Computed values

## ScHO₂ [Cmc2₁]
r2SCAN+D3(BJ) results
remark: doubtful
hole mass (harmonic mean over directions): 1.089 m_e

## Hf₂ZrS₄Te₂, two-dimensional structure
DFT (PBE) results
electron affinity: 5.0 eV

## HgGeBr₆, two-dimensional structure
PET-OMat-S (machine-learned potential) results
energy of formation: -0.6 eV per atom

## Ge3Si [P3m1], neutral Ge vacancy (site 3 of 6), 32-atom cell, Si-rich
DFT (PBEsol) results
remark: doubtful: it includes the strain energy of another functional's geometry
defect formation energy: 2.4 eV

## zinc-blende TiC
SevenNet-l3i5 (machine-learned potential) results
energy of formation: -0.2 eV per atom
observed: TiC (NaCl type, Fm-3m): formation enthalpy = -185 kJ/mol (298 K)

## scheelite-type PbWO₄, (001) face, 8.9 Å slab
WC results
surface energy: 0.4 J/m²

## TiWAl₆ [C2/m], substitutional Ga impurity at the Al site (next to 8 Al, 2 Ti and 2 W), 1 in every 18 substituted
LAK results
density of states within about 0.4 eV of the Fermi level: 0.220 states/eV per atom

## TaW₃Si₈ [Cmmm]
PET-MAD-S 1.6 (machine-learned potential) results
energy of formation: -0.3 eV per atom

## MgZnAl₄O₈ [F4̄3m]
DFT (PBE) results
bulk modulus: 186 GPa

## NiZnAl4 [I422], (100) surface, 15.1 Å film
MACE-MPA-0 (machine-learned potential) results
surface energy: 1.0 J/m²

## In₂GaAs₂Sb [P3m1]
DFT (PBEsol) results
lattice constant a: 4.306 Å
lattice constant c: 10.61 Å
density: 5.564 g/cm³
mean distance to the nearest neighbour: 2.584 Å
shortest distance between two atoms: 2.459 Å

## TaP [P6̄m2], (112̄0) face, 9.9 Å slab
MACE-MPA-0 (machine-learned potential) results
surface energy: 2.0 J/m²

## Al₄AsP₃ [P4̄3m]
DFT (PBEsol) results
Vickers hardness (empirical estimate): 6.622 GPa
longitudinal speed of sound in a polycrystal: 7.224 km/s
transverse speed of sound in a polycrystal: 4.021 km/s
elastic Debye temperature: 482.4 K

## Ba₂ScTaO₆ [Pmm2], neutral O vacancy (site 4 of 5), calculated in a cell of 30 atoms
DFT (PBE) results
remark: doubtful: the moment doesn't fit the electron count, so bands are partly filled on this k-mesh
net spin moment of the cell: 1.167 μB
largest spin moment on one atom: 0.140 μB

## B1 KF, (001) face, 21.2 Å slab
DFT (PBEsol) results
mean distance to the nearest neighbour: 2.637 Å
distance between the film's outermost nuclei: 18.55 Å
shortest distance between two atoms: 2.617 Å

## Ga₄Al₂P₃As₃ [Cm]
GW (G₀W₀@PBE) results
computed band gap: 1.7 eV

## ThRu₂Ge₂ [I4/mmm], substitutional As impurity at the Ge site, 1 in every 10 substituted
SevenNet-0 (machine-learned potential) results
substitution energy: -0.3 eV

## GeSb₂Te₄ [R3m]
r2SCAN meta-GGA results
remark: doubtful: it includes the strain energy of another functional's geometry
energy of formation: -0.1 eV per atom
observed: GeSb2Te4 (layered tetradymite-like, R-3m): formation enthalpy = -79.14 kJ/mol (298 K, silver-saturated, extrapolated from 455-505 K, EMF of galvanic cells)

## Mg₂Cd₂Zn₂S₅O [Cm]
SevenNet-l3i5 (machine-learned potential) results
bulk modulus: 61 GPa

## AuAg [P6̄m2], neutral Au-on-Ag antisite defect, 36-atom supercell, Ag-rich conditions
DFT (PBEsol) results
remark: doubtful: it includes the strain energy of another functional's geometry
defect formation energy: 0.0 eV

## ZrSnS₄ [Imma], (110) face, 7.6 Å slab
DFT-LDA results
mean distance to the nearest neighbour: 2.433 Å
distance between the film's outermost nuclei: 5.912 Å
shortest distance between two atoms: 2.392 Å

## HgTeWO₆ [P4̄2₁m]
DFT (PBE) results
lowest optical phonon at the zone centre (negative if imaginary): 34.94 cm⁻¹
mean electronic relative permittivity: 4.997

## BaCdAsF [P4/nmm]
rSCAN results
remark: doubtful: it includes the strain energy of another functional's geometry
energy of formation: -2.1 eV per atom

## CuPt-ordered In₂AsSb, (112̄0) face, 8.9 Å slab
HSE06 hybrid DFT results
computed smallest direct gap: 1.348 eV
observed: InAs0.50Sb0.50 (alloy, zinc blende, F-43m): band gap = 0.11 eV (film, 5 K, magneto-infrared transmission)

## β-SnTe
PET-MAD-S 1.6 (machine-learned potential) results
longitudinal speed of sound in a polycrystal: 3.210 km/s
transverse speed of sound in a polycrystal: 1.788 km/s
elastic Debye temperature: 185.7 K
observed: longitudinal speed of sound = 3250 m/s, or 3.25 km/s (ultrasonic pulse echo), transverse speed of sound = 1838 m/s, Debye temperature = 130 K (calorimetric, specific heat)

## Ga2PAs [C2]
PET-OMAD-S (machine-learned potential) results
volume: 21 Å³ per atom

## Mg4TeSe3 [P-43m], As substituting for Se, 1 in 12
TPSS results
net spin moment of the cell: 1 μB
largest spin moment on one atom: 0.270 μB

## L12 LaPd₃ [Pm3̄m], (111) face, 9.6 Å slab
r2SCAN meta-GGA results
work function: 3.5 eV

## ThGe₂ [I4₁/amd]
r2SCAN meta-GGA results
energy of formation: -0.6 eV per atom

## BN [P6̄m2], two-dimensional structure, 3L
DFT-LDA results
ionization potential: 6.1 eV

## RbAuCl₃ [C2/m]
r2SCAN meta-GGA results
density: 4.353 g/cm³
mean distance to the nearest neighbour: 2.517 Å
lattice constant a: 12.16 Å
lattice constant b: 6.941 Å
lattice constant c: 8.079 Å
β of the conventional cell: 119.6 °

## rhombohedral MoS₂, two-dimensional structure, 2L
r2SCAN+D3(BJ) results
computed band gap: 1.3 eV